{"compound": "MoSSe", "system": "sheet", "method": "DFT-LDA", "remark": "doubtful", "ionisation energy [eV]": 5.7}
{"compound": "Cs2BaSnI6", "space_group": "No. 83", "method": "PBE+D3(BJ)", "remark": "doubtful: it includes the strain energy of another functional's geometry", "enthalpy of formation [eV/atom]": -1.6}
{"compound": "ScHfFe4", "space_group": "No. 216", "system": "(110) in-plane biaxial strain of +3%, no out-of-plane cell relaxation", "method": "DFT (PBEsol)", "density of states within about 0.2 eV of the Fermi energy [states/eV per atom]": 0.704, "spin polarization around the Fermi energy [%]": 14.48, "largest atomic spin magnetic moment [Bohr magnetons]": 1.832, "average in-plane normal stress (+ tensile, − compressive) [GPa]": 9.969}
{"compound": "Ru3Ir", "space_group": "Pmm2", "method": "r2SCAN meta-GGA", "enthalpy of formation [eV/atom]": 0.0}
{"compound": "MoTe2", "system": "sheet", "method": "SCAN", "average in-plane Young's modulus of the sheet [N/m]": 82.32}
{"compound": "InSbTe3", "space_group": "No. 160", "method": "PBE+D3(BJ)", "enthalpy of formation [eV/atom]": -0.2}
{"compound": "CrSb2 (chromium diantimonide)", "space_group": "No. 34", "system": "ε_[010] = -1.2%, uniaxial", "method": "DFT (PBEsol)", "a-axis lattice constant [angstrom]": 5.977, "lattice parameter b [angstrom]": 6.719, "length of lattice vector c [angstrom]": 3.254, "volumetric mass density [g/cc]": 7.511, "avg. NN distance r_NN [angstrom]": 2.648, "minimum first-shell coordination distance d_min of Cr [angstrom]": 2.648, "measured": "unstrained CrSb2 (loellingite, Pnnm): density 7.24 g/cm³"}
{"compound": "Ba2ZrSnO6", "space_group": "No. 123", "method": "MACE-MPA-0 (machine-learned potential)", "wavenumber of the lowest-lying optical phonon at the Brillouin zone centre (negative if imaginary) [cm^-1]": 72.81}
{"compound": "Zn3GeO4", "space_group": "No. 8", "method": "r2SCAN meta-GGA", "remark": "doubtful: it includes the strain energy of another functional's geometry", "enthalpy of formation [eV/atom]": -1.4}
{"compound": "CsCl-type cesium fluoride", "method": "B3PW91", "theoretical minimum direct band gap [eV]": 8.486}
{"compound": "Hf2ZrSe3Te3", "space_group": "No. 8", "system": "ε_[010] = -1%, uniaxial", "method": "PBE+D3(BJ)", "theoretical bandgap [eV]": 0.0}
{"compound": "In3Ga3As5Sb", "space_group": "No. 8", "system": "ε = +2.25% along [010], all other strain components zero", "method": "PET-MAD-S 1.6 (machine-learned potential)", "energy difference ΔE with respect to the unstrained lattice [meV/atom]": 4.010, "σ_uniaxial (tensile > 0) [GPa]": 2.139}
{"compound": "TiTa", "space_group": "Cmmm", "system": "+1% biaxial strain in the (010) plane, other dimensions held", "method": "r2SCAN meta-GGA", "theoretical bandgap [eV]": 0.0}
{"compound": "hexagonal close-packed aluminum", "method": "DFT (PBEsol)", "volumetric mass density [g/cc]": 2.748, "avg. NN distance r_NN [angstrom]": 2.839, "a-axis lattice constant [angstrom]": 2.839, "length of lattice vector c [angstrom]": 4.671, "average distance from the Al site to its 12 nearest neighbors [angstrom]": 2.846, "measured": "Al (Fm-3m): density 2.7 g/cm³ (cast)"}
{"compound": "TlCdI3 (thallium cadmium triiodide)", "space_group": "No. 63", "method": "WC", "remark": "doubtful", "electron effective mass m* [m_e]": 0.91}
{"compound": "TiSn2S3Se3", "space_group": "No. 156", "system": "ε_[1-100] = -1.6%, uniaxial", "method": "SevenNet-l3i5+D3(BJ) (machine-learned potential)", "energy difference ΔE with respect to the unstrained lattice [meV/atom]": 1.656, "σ_uniaxial (tensile > 0) [GPa]": -1.467}
{"compound": "MgSnZn2O4", "space_group": "No. 156", "method": "DFT (PBE)", "enthalpy of formation [eV/atom]": -1.6}
{"compound": "GeSi3O8", "space_group": "P3", "system": "+2% biaxial strain in the (10-10) plane", "method": "PET-OMat-S (machine-learned potential)", "average volume per atom [Å³ per atom]": 17}
{"compound": "Se3Cl2", "space_group": "No. 14", "system": "ε_[100] = -1.2%, uniaxial", "method": "PBE+D3(BJ)", "remark": "doubtful", "electron effective mass m* [m_e]": 0.91}
{"compound": "NbVO4", "space_group": "No. 187", "method": "PBE+D3(BJ)", "volumetric mass density [g/cc]": 5.061, "avg. NN distance r_NN [angstrom]": 2.019, "a-axis lattice constant [angstrom]": 2.862, "length of lattice vector c [angstrom]": 9.613, "average distance from the O site to its 3 nearest neighbors [angstrom]": 2.019}
{"compound": "LuTaO4", "space_group": "Cmmm", "method": "DFT (PBE)", "remark": "doubtful: it includes the strain energy of another functional's geometry", "enthalpy of formation [eV/atom]": -3.1}
{"compound": "GaAl2N3", "space_group": "P3m1", "method": "HSE06@PBE", "theoretical minimum direct band gap [eV]": 4.075, "measured": "GaAl2N3 (alloy, P63mc): band gap 4.87 eV (film, optical transmittance and reflectance)"}
{"compound": "2H-WTe2", "space_group": "P63/mmc", "method": "r²SCAN+rVV10", "remark": "without LO-TO splitting", "ω_max(Γ) [cm^-1]": 246}
{"compound": "Pb2HfSnO6", "space_group": "No. 123", "method": "DFT-LDA", "remark": "doubtful: it includes the strain energy of another functional's geometry", "enthalpy of formation [eV/atom]": -2.3}
{"compound": "PrErFeSi2", "space_group": "C2/m", "method": "DFT (PBE)", "remark": "4f levels left out", "theoretical lowest unoccupied minus highest occupied band energy on the Brillouin-zone sampling grid (can exceed the band gap, 0 if smaller than 0.1 eV) [eV]": 0.00}
{"compound": "ordered Co2Hf0.5Zr0.5Si2", "space_group": "No. 12", "system": "ε_[001] = -0.75%, uniaxial", "method": "PET-OMat-S (machine-learned potential)", "energy difference ΔE with respect to the unstrained lattice [meV/atom]": 0.535, "σ_uniaxial (tensile > 0) [GPa]": -1.632}
{"compound": "D023 MnPd3", "space_group": "No. 139", "system": "spins antiparallel between neighbouring (100) planes", "method": "PW91", "remark": "doubtful: it includes the strain energy of another functional's geometry", "energy difference ΔE with respect to the ferromagnetically initialised state [meV per Mn atom]": -62.73}
{"compound": "Ti3N2O3", "space_group": "No. 8", "system": "biaxially strained by -1% in the (010) plane", "method": "r2SCAN meta-GGA", "average volume per atom [Å³ per atom]": 11}
{"compound": "27R-silicon carbide", "system": "ε_[1-100] = -1%, uniaxial", "method": "GFN1-xTB (tight binding)", "hole effective mass m_h* harmonically averaged over directions [m_e]": 1.067, "measured": "unstrained SiC (4H, P63mc): hole mass 1 m_e (density-of-states)"}
{"compound": "2H-gallium phosphide", "system": "at 2 GPa", "method": "r2SCAN meta-GGA", "average volume per atom [Å³ per atom]": 20, "measured": "GaP (F-43m) at ambient pressure: volume 20.24 Å³/atom (diffraction)"}
{"compound": "ZnPb4Se4S4", "space_group": "No. 160", "method": "PBE+D3(BJ)", "remark": "doubtful: it includes the strain energy of another functional's geometry", "enthalpy of formation [eV/atom]": -0.2}
{"compound": "GaAl2AsSb2", "space_group": "No. 6", "method": "PET-OMat-S (machine-learned potential)", "wavenumber of the lowest-lying optical phonon at the Brillouin zone centre (negative if imaginary) [cm^-1]": 45.47}